According to HSE06+D3, HgPtCl6 (space group C2/m) (+3% uniaxial strain along [001]) has a calculated bandgap of 2.57 eV.
According to r2SCAN+rVV10, CaRu2P2 (space group I4/mmm) (remark: doubtful: it includes the strain energy of another functional's geometry) has a formation energy of -1.03 eV atom⁻¹.
Measurements on Zn0.5Mn0.5Se (alloy, wurtzite, P63mc) find a density of 4.7869 g/cm³ (X-ray density, X-ray diffraction). At the r2SCAN+rVV10 level, MnZnSe2 (space group #115) shows an a of 4.154 Å, a unit-cell parameter c of 5.294 Å, a mass density of 5.058 g cm⁻³ and a mean nearest-neighbor separation of 2.521 Å.
According to GGA-PBEsol, In2SbGaAlAs5 (space group #8) (+4.5% axial strain in the [001] direction) (remark: without LO-TO splitting) has a highest phonon wavenumber at q = 0 (without LO–TO splitting) of 339 cm^-1.
According to GGA-PBEsol, MgZrIrIn (space group #216) (remark: without LO-TO splitting) has a highest phonon wavenumber at q = 0 (without LO–TO splitting) of 295 cm^-1.
At the HSE level, Cd2OS (space group #62) shows a calculated bandgap of 1.07 eV.
At the GGA-PBEsol level, HfTiSn2C4 (space group #156) (-2% (11-20) biaxial strain) shows a frequency of the lowest Γ-point optical mode (negative values denote imaginary frequencies) of 53.85 cm^-1.
According to GGA-PBEsol, MgAlNS (space group #123) (remark: doubtful: the gap is so narrow that the bands may be inverted) has an effective mass of electrons of 0.07 m_e.
At the GGA-PBEsol level, ZnSc2O (space group #160) shows a bulk elastic modulus of 103 GPa.
At the GGA-PBEsol level, AgGaGe5 (space group #123) shows a mean atomic volume of 19.0 Å3/atom.
According to r²SCAN, Tl2CdZnF6 (space group #123) (+1.2% (001) biaxial strain) has a mean atomic volume of 15.9 Å3/atom.
According to r²SCAN, Hf2Zr3Cu (space group #123) has a ρ_0λ along c of 19.61 10⁻¹⁶ Ω m².
According to PBEsol+SOC, Ir10CoNi (space group #139) has a calculated bandgap of 0.00 eV.
According to rVV10, O1-NiO2 (+1.6% axial strain in the [1-100] direction) (remark: doubtful: it relaxed to a cell whose proportions differ from the given one's by over 8%) has a calculated lowest direct band-gap energy E_dir of 0.787 eV.
At the PET-MAD-S 1.6 (machine-learned potential) level, SrMgAg5 (space group #119) shows an elastic modulus C44 of 19.41 GPa, a Hill-averaged Poisson ratio of 0.319, a longitudinal sound velocity v_l (polycrystalline) of 3.529 km/s, a transverse wave speed c_T in a polycrystalline solid of 1.820 km/s and a Debye temperature from elastic constants of 220.8 K.
According to HSE06+D3, Mo2WSe6 (space group Cm) (at 1 GPa) (remark: without LO-TO splitting) has a highest phonon wavenumber at q = 0 (without LO–TO splitting) of 364 cm^-1.
At the HISS level, Ti5Ni3 (space group P4/mmm) (on the lattice of Ti5Ir3) shows a calculated bandgap of 0.00 eV.
According to PET-MAD-S 1.6 (machine-learned potential), Ti2Ir (space group I4/mcm) (remark: without LO-TO splitting) has a highest phonon wavenumber at q = 0 (without LO–TO splitting) of 267 cm^-1.
According to GGA-PBEsol, NaAgZnSiTe4 (space group I-4) has a G_VRH of 3.93 GPa, a VRH-averaged elastic modulus E of 11.39 GPa, an elastic modulus C11 of 53.84 GPa, an elastic modulus C12 of 34.22 GPa, an elastic modulus C13 of 32.24 GPa and an elastic modulus C33 of 36.40 GPa.
According to PET-OMat-S (machine-learned potential), B5P3BiSb (space group #160) has an elastic modulus C44 of 83.45 GPa, a Hill-averaged Poisson ratio of 0.194, a longitudinal sound velocity v_l (polycrystalline) of 6.772 km/s, a transverse wave speed c_T in a polycrystalline solid of 4.174 km/s and a Debye temperature from elastic constants of 558.4 K.
Experimentally, ZrS2 (1T, P-3m1) has a band gap of 1.7 eV. At the HSE level, ZrS2 (space group R-3m) shows a calculated bandgap of 1.58 eV.
According to HSE, Nb2Cr3Mo (space group R-3m) (-1% biaxial strain in the (0001) plane) has a mean atomic volume of 14.3 Å3/atom.
According to PET-OMat-S+D3(BJ) (machine-learned potential), NaScS2 (space group P-3m1) has a frequency of the lowest Γ-point optical mode (negative values denote imaginary frequencies) of 130.5 cm^-1, a Tr(κ_L)/3 at 300 K of 7.105 W m-1 K-1, an in-plane (⊥ c) lattice thermal conductivity at 300 K of 8.904 W m-1 K-1, a κ_L,c(300 K) of 3.506 W m-1 K-1 and an average lattice thermal conductivity of the isotopically pure crystal at 300 K of 7.130 W m-1 K-1.
At the r²SCAN level, HfPS (space group #129) shows a resistivity ρ at 300 K of 33.3 μΩ cm.